- Bi2InO4F [C2/m], (001) in-plane biaxial strain of +1.6%, no out-of-plane cell relaxation: DFT (LDA) calculated bandgap energy 2.2 eV
- GeSb4S7 [P-3m1], +1.5% biaxial strain in the (0001) plane: EV93 calculated bandgap energy 0.6 eV
- YGa [Cmcm]: hybrid DFT (HSE06) calculated bandgap energy 0.0 eV
- CsAuZnSe2 [Cmme]: GW (G0W0@r²SCAN) calculated bandgap energy 3.0 eV
- In3Se4 [R-3m], at 3 GPa: rVV10 calculated bandgap energy 0.0 eV; vs experiment: In3Se4 (phase not stated): optical gap 0.55 eV (approximate, self-doped n-type)
- CaCuOTe [P4/nmm]: DFT (LDA) calculated bandgap energy 0.0 eV
- ordered FeIr2Ga0.5Al0.5 [P4/mmm]: PBEsol+DMFT calculated bandgap energy 0.0 eV
- CsRbCd2SbP [P-3m1]: DFT (r2SCAN) calculated bandgap energy 0.0 eV
- ordered In0.125Ga0.875Te0.375Se0.625 [P3m1]: DFT (LDA) (remark: doubtful: the gap is so narrow that the bands may be crossed or inverted) calculated bandgap energy 0.1 eV
- Mg3Pt3Al2 [Immm]: DFT-PBEsol calculated bandgap energy 0.0 eV
- Y3ScO6 [R-3], at 8 GPa: GLLB-SC calculated bandgap energy 8.5 eV
- Ti4AuTl3 [P4/mmm]: HISS+SOC calculated bandgap energy 0.0 eV
- C14H10In2Cl4O4 [P-1], on the lattice of C14H10Al2Cl4O4: rVV10 calculated bandgap energy 2.8 eV
- TlGaCl6 [C2]: GW (G0W0@HSE06) calculated bandgap energy 4.9 eV
- Ag2CdSnTeS2Se [Cm], under uniaxial strain of +2.4% in the [010] direction: hybrid DFT (HSE06) calculated bandgap energy 0.8 eV
- Ti2Nb2CrN5 [R-3m], R-3m chemical order, 14% hetero-pairs: PBEsol+DMFT calculated bandgap energy 0.0 eV
- Ga5Al2As4Bi3 [R3m]: OFR2 calculated bandgap energy 0.0 eV
- 1T-PtSe2 [P-3m1], +1.5% isotropic strain within the (0001) plane: DFT (LDA) (remark: doubtful: it relaxed to a cell whose proportions differ from the given one's by over 8%) calculated bandgap energy 0.0 eV; vs experiment: PtSe2 (1T, P-3m1): band gap 0.62 eV (film, bilayer, scanning tunneling spectroscopy)
- chalcopyrite AgGaSe2 [I-42d]: r²SCAN50 calculated bandgap energy 3.9 eV; vs experiment: band gap 1.76 eV (powder, room-temperature reflectance)
- CdBr2, freestanding sheet, keeping the CdCl2 lattice: HSE06@PBE calculated bandgap energy 4.4 eV
- Mo2Co [I4/mcm], -2.25% uniaxial strain along [110]: optB86b-vdW calculated bandgap energy 0.0 eV
- AlSb [Cmcm]: r²SCAN-L (remark: doubtful: it relaxed to a cell whose proportions differ from the given one's by over 8%) calculated bandgap energy 0.0 eV; vs experiment: AlSb (F-43m): band gap 1.6 eV (300 K)
- IrO2 [Pa-3], +3% biaxial strain in the (001) plane, other dimensions held: DFT-PBEsol calculated bandgap energy 0.0 eV; vs experiment: unstrained IrO2 (rutile, P42/mnm): band gap 0 eV (metallic, no gap)
- Sn3Ge3Se5Te [P4mm], (001) in-plane biaxial strain of +1.6%, no out-of-plane cell relaxation: GW (G0W0@r²SCAN) calculated bandgap energy 0.5 eV
- C6H16ClN [P31c]: r²SCAN+D4 calculated bandgap energy 6.3 eV
- C18Br2F10N2S2 [P21/c], under an applied pressure of 8 GPa: HSE12 calculated bandgap energy 2.8 eV
- Ba2SnTiO6 [Fm-3m], keeping the Pb2SnTiO6 lattice: DFT-PBEsol calculated bandgap energy 3.2 eV
- Au2CdGeSe3Te [Cm]: SOGGA calculated bandgap energy 0.0 eV
- Cu4AgAl5 [P4/mmm], under uniaxial strain of +2.4% in the [110] direction, other dimensions fixed: DFT-PBEsol calculated bandgap energy 0.0 eV
- Cr5NiTe8 [P2/m], (001) in-plane biaxial strain of -1.5%, no out-of-plane cell relaxation: hybrid DFT (HSE06) (remark: doubtful) calculated bandgap energy 0.0 eV
- Cu4InGaAl2S8 [Amm2], +2% uniaxial strain along [100], other dimensions held: hybrid DFT (HSE06) calculated bandgap energy 1.8 eV
- Sc3GaO [C2/c]: DFT-PBEsol calculated bandgap energy 0.0 eV